- wurtzite ZnO (P63mc), -0.8% biaxial strain in the (11-20) plane: DD-r²SCANH calculated direct gap Eg,dir 2.817 eV; vs experiment: unstrained ZnO (wurtzite, P63mc): band gap 3.37 eV
- B20 RuGe (P213), -2% uniaxial strain along [001]: LDA (VWN) (remark: doubtful: the gap is so narrow that the bands may be crossed or inverted) calculated direct gap Eg,dir 0.205 eV; vs experiment: unstrained RuGe (B20 cubic, P213): band gap 0.15 eV (ceramic, electrical resistivity)
- CsNaH4N2 (Pm): r2SCAN calculated direct gap Eg,dir 1.957 eV
- SrCaGe2Se4 (P2/m), +2.4% biaxial strain in the (001) plane, other dimensions held: PBEsol calculated direct gap Eg,dir 1.249 eV
- fluorite-type SrCl2 (Fm-3m), -0.8% uniaxial strain along [110]: HSE06+D3 calculated direct gap Eg,dir 6.825 eV, strain energy 0.264 meV/atom, uniaxial stress (+ tensile, − compressive) -0.247 GPa; vs experiment: unstrained SrCl2 (Fm-3m): band gap 7.5 eV
- Na2SrSbH (P4/mmm): HSE06 calculated direct gap Eg,dir 1.852 eV
- Sn2ClF5 (I4mm): evGW0@PBEsol calculated direct gap Eg,dir 5.859 eV
- tin hafnium oxide (SnHfO3) (P21/m), on the lattice of PbHfO3: TPSS calculated direct gap Eg,dir 2.432 eV
- silver aluminum sulfide (AgAlS2) (P3m1): LDA calculated direct gap Eg,dir 1.669 eV; vs experiment: AgAlS2 (I-42d): band gap 3.13 eV (single crystal, room-temperature gap)
- Ga6P2As3Sb (P-4m2), +2% biaxial strain in the (001) plane: LDA calculated direct gap Eg,dir 0.205 eV
- scandium aluminum nitride (Sc3AlN4) (Pm-3m), at 15 GPa: PBE0 calculated direct gap Eg,dir 1.998 eV
- La2SeF2Cl2 (R-3m): optB88-vdW calculated direct gap Eg,dir 2.606 eV
- AlB2N3 (P63mc): HSE06 calculated direct gap Eg,dir 6.643 eV
- Hg2Te2Se3S (Cm), -0.75% biaxial strain in the (001) plane: CAM-B3LYP+SOC calculated direct gap Eg,dir 3.519 eV
- CdAlPSe (R3m), on the lattice of ZnAlPSe: M05 calculated direct gap Eg,dir 4.153 eV
- Sr2PbS4 (P21/m): r²SCAN+rVV10 calculated direct gap Eg,dir 1.359 eV
- scandium bismuth oxide (ScBiO4) (Cmmm): WC calculated direct gap Eg,dir 0.240 eV
- ilmenite CdSnO3 (R-3), -1.2% biaxial strain in the (10-10) plane: PBEsol calculated direct gap Eg,dir 1.207 eV; vs experiment: unstrained CdSnO3 (ilmenite, R-3): band gap 3.07 eV
- NaAlAsH (P63mc), +1% uniaxial strain along [11-20]: HSE06 calculated direct gap Eg,dir 3.317 eV
- Cs2SnCl4Br2 (I4/mmm): HSE06 calculated direct gap Eg,dir 3.485 eV
- YScO2S (P4mm): TPSSh calculated direct gap Eg,dir 4.239 eV
- wurtzite AlN (P63mc), -1% uniaxial strain along [0001]: DD-r²SCANH calculated direct gap Eg,dir 6.543 eV; vs experiment: unstrained AlN (wurtzite, P63mc): band gap 6.2 eV (300 K, direct)
- silver cadmium bismuth oxide (Ag3Cd2BiO6) (C2/m), -2% biaxial strain in the (010) plane: HSE12 (remark: doubtful) calculated direct gap Eg,dir 1.392 eV
- gallium aluminum antimonide (GaAlSb2) (P21/m): WC (remark: doubtful: the gap is so narrow that the bands may be crossed or inverted) calculated direct gap Eg,dir 0.241 eV
- MgZnO2 (P-4m2), +2% biaxial strain in the (001) plane, other dimensions held: HSE06 calculated direct gap Eg,dir 3.338 eV; vs experiment: MgZnO2 (alloy, P63mc): band gap 4.5 eV (film)
- TlCd2BO3BrCl (R3): PBEsol calculated direct gap Eg,dir 3.553 eV
- wurtzite CdTe (P63mc): HSEsol calculated direct gap Eg,dir 1.551 eV; vs experiment: CdTe (P63mc): band gap 1.47 eV (film, UV-Vis absorption)
- calcium tin fluoride (Ca3SnF2) (Cmcm): HSE06 calculated direct gap Eg,dir 1.461 eV
- InGa6As7 (I-4m2): HSE06 calculated direct gap Eg,dir 1.146 eV
- BaCaPF (P4/nmm): DD-PBE0 calculated direct gap Eg,dir 3.020 eV
- Ba3HfZrTiO9 (P3m1), +2% biaxial strain in the (0001) plane: M06-SX calculated direct gap Eg,dir 4.637 eV
- strontium lead sulfide (Sr4PbS5) (I4/mmm), on the lattice of Sr4CaS5: rSCAN calculated direct gap Eg,dir 1.707 eV